Computed values

formula  space group  system  experiment  functional  remark  result
AsSbSTe₂  -  nanosheet, under an in-plane biaxial strain of +1.6%  -  r2SCAN+D3(BJ)  doubtful  E_vac − E_CBM 5.05 eV
B3 aluminum antimonide  -  -  shear modulus = 31.9 GPa, Young's modulus = 83 GPa (polycrystal, 298 K), C11 = 89.4 GPa (300 K), C12 = 44.3 GPa (300 K), C44 = 40.76 GPa  r2SCAN meta-GGA  -  shear modulus (VRH average) 32.33 GPa; modulus of elasticity (Hill average) 81.28 GPa; single-crystal elastic constant C11 85.91 GPa; single-crystal elastic constant C12 40.63 GPa; single-crystal elastic constant C44 41.05 GPa
barium iron tantalate  P4/mmm, #123  -  -  DFT (PBE)  not the ground state  volume 13.8 Å3/atom
Cu2HgSiTe4  Ama2  -  -  DFT-LDA  -  B0 59 GPa
ilmenite CdSnO3  R-3  +0.8% uniaxial strain along [0001]  unstrained CdSnO3 (ilmenite, R-3): band gap = 3.07 eV  HSE06@PBE  -  computed Eg (direct) 2.736 eV
MnTiO3  R3c  -  ordered moment = 3.9 μB (for Mn, at 2 K, by neutron diffraction)  DFT (PBEsol)  -  max. atomic spin moment ms 4.151 μ_B
BiSb₃Se₃Te₃  R3m, #160  pressure: 3 GPa  -  r2SCAN+D3(BJ)  -  volume strain εV -6.852 %
tetragonal molybdenum dioxide  -  -  -  r2SCAN meta-GGA  -  electronic DOS in a window of about ±0.2 eV centered on the Fermi energy 0.196 states/eV per atom; spin polarization near EF 99.99 %; max. atomic spin moment ms 1.852 μ_B
hcp nickel  -  -  Ni (fcc, Fm-3m): saturation moment per atom = 0.61 μB (298 K)  DFT (PBE)  -  magnetic moment per atom 0.64 μB/atom
TiWGe  P-62m  at 12 GPa  -  LDA (VWN)  -  electronic DOS in a window of about ±0.2 eV centered on the Fermi energy 0.864 states/eV per atom
Bi₂SnTe₄  Cccm, #66  -  -  PET-OMAD-S (machine-learned potential)  -  relative energy vs. I4̄m2 ordering -4.510 meV per atom
iron trigallide  P4₂/mnm, #136  biaxially strained by -1.2% in the (001) plane  unstrained FeGa3 (tP16, P42/mnm): a = 6.263, c = 6.556 Å  r2SCAN meta-GGA  -  lattice constant a 6.112 angstrom; c-axis length 6.566 angstrom; theoretical density 7.177 g/cm3; avg. NN distance rNN 2.337 angstrom; shortest bond length from Fe to its first coordination sphere 2.306 angstrom; distance from Fe to its farthest first-shell neighbor 2.712 angstrom
SnCu₂Ag  F4̄3m, #216  -  -  DFT (PBEsol)  -  volume 15.5 Å3/atom
ordered CoGe₀.₂₅Si₀.₇₅  P2₁, #4  +1.5% [001] uniaxial strain  -  DFT-LDA  -  electronic DOS in a window of about ±0.4 eV centered on the Fermi energy 0.376 states/eV per atom
ZnCu₂Zr₃  Fd3̄m, #227  pressure: 9 GPa  -  DFT (PBEsol)  -  lattice constant a 11.49 angstrom; theoretical density 8.165 g/cm3; avg. NN distance rNN 2.623 angstrom; shortest bond length from Zr to its first coordination sphere 2.780 angstrom; distance from Zr to its farthest first-shell neighbor 3.186 angstrom; volume strain εV -6.114 %
TiC2  P6/mmm  on the lattice of TiB2  -  DFT (PBEsol)  -  electronic DOS in a window of about ±0.2 eV centered on the Fermi energy 0.415 states/eV per atom; Fermi-surface average of vF 6.552 10⁵ m/s
ordered Ga₀.₇₅Al₀.₂₅Te₀.₁₂₅Se₀.₈₇₅  P3m1, #156  biaxially strained by -0.5% in the (101̄0) plane  -  DFT-LDA  -  hole effective mass (harmonic mean over directions) 0.263 m0
InScSi₂O₇  C2, #5  -  -  DFT-LDA  -  average electron effective mass 0.54 m0
PdCo2Ni  P4/mmm  -  -  DFT (PBEsol)  -  electronic DOS in a window of about ±0.2 eV centered on the Fermi energy 1.306 states/eV per atom; Fermi-surface average of vF 2.763 10⁵ m/s; spin polarization near EF -75.31 %; max. atomic spin moment ms 1.724 μ_B; directionally averaged bare plasma frequency 6.538 eV; basal-plane Drude plasma energy ħω_p 6.676 eV
CsCl-type CdSc  -  -  a = 3.513 Å (CsCl type, 298 K)  DFT (PBEsol)  -  theoretical density 6.202 g/cm3; avg. NN distance rNN 3.014 angstrom; lattice constant a 3.480 angstrom; ⟨d⟩ from the Cd site to its 8 NNs 3.014 angstrom
Fe₂SbPSe₆  -  nanosheet, under an in-plane biaxial strain of +6%  -  DFT (PBEsol)  -  electronic DOS in a window of about ±0.2 eV centered on the Fermi energy 0.764 states/eV per atom; spin polarization near EF -82.42 %; max. atomic spin moment ms 0.879 μ_B; strain energy per atom 66.00 meV per atom; average in-plane stress (tensile positive) 4.539 N/m
ReMoTe₄  P6̄m2, #187  -  -  rVV10  -  theoretical density 8.171 g/cm3; avg. NN distance rNN 2.753 angstrom; lattice constant a 3.663 angstrom; c-axis length 13.86 angstrom; ⟨d⟩ from the Te site to its 3 NNs 2.753 angstrom
Mg6S3SeTe2  P3m1  -  -  PW91  -  hole effective mass (harmonic mean over directions) 0.523 m0
NiTi2S2Se2  Cm  -2% uniaxial strain along [100]  -  GFN1-xTB (tight binding)  doubtful: it relaxed to a cell whose proportions differ from the given one's by over 8%  volume 17.6 Å3/atom
ordered Sn₀.₅Ge₀.₅S₀.₅Se₁.₅  -  nanosheet  -  HSE06 hybrid DFT  -  computed band gap 1.00 eV
Ti₈O₁₃  R3̄, #148  -  -  AM05  doubtful: it includes the strain energy of another functional's geometry  ΔHf -2.94 eV atom⁻¹
HgPbSe₂  P3m1, #156  -  -  HSE06 hybrid DFT  -  computed band gap 0.95 eV
CdAu₂Ca  Fm3̄m, #225  -  -  DFT (PBEsol)  -  theoretical density 11.16 g/cm3; avg. NN distance rNN 2.978 angstrom; lattice constant a 6.877 angstrom; ⟨d⟩ from the Au site to its 8 NNs 2.978 angstrom
SnTiBa₂O₆  P4/mmm, #123  biaxially strained by -2.25% in the (110) plane  -  PET-MAD-S 1.6+D3(BJ) (machine-learned potential)  -  volume 12.9 Å3/atom
Hg2AsF  P-6m2  +0.75% biaxial strain in the (0001) plane  -  LAK  -  electronic DOS in a window of about ±0.2 eV centered on the Fermi energy 0.263 states/eV per atom; Fermi-surface average of vF 6.214 10⁵ m/s
SbBN2  P-3m1  +1.5% uniaxial strain along [0001]  -  HSE06@PBE  -  computed band gap 2.37 eV
VAs  P63/mmc  -  VAs (Pnma): band gap = 0 eV (metallic, no gap)  DFT (PBE)  -  computed band gap 0.00 eV